- Ba<sub>2</sub>Si (dibarium silicide) (space group Fm-3m), (111)-oriented surface, t<sub>film</sub> = 4.6 Å: DFT-PBEsol (remark: doubtful: it includes the strain energy of another functional's geometry) specific surface energy 0.37 J m-2
- FeB-type titanium monosilicide(100) surface (space group Pnma), t<sub>film</sub> = 9.7 Å: DFT-r2SCAN average DOS within approximately ±0.2 eV of the Fermi level 0.501 states/eV per atom
- Rh (elemental rhodium), film with its surfaces parallel to the (111) planes, roughly 11 Å in thickness, outermost Rh sites occupied by Ir: DFT-PBEsol E<sub>vac</sub> − E<sub>F</sub> 5.64 eV
- CuGaSSe(010) surface (space group Cc), t<sub>film</sub> = 7.7 Å: DFT-PBEsol calculated minimum vertical band gap 1.297 eV [measured: bulk CuGaSSe (I-42d): band gap = 2.08 eV (experimental value quoted from Samanta)]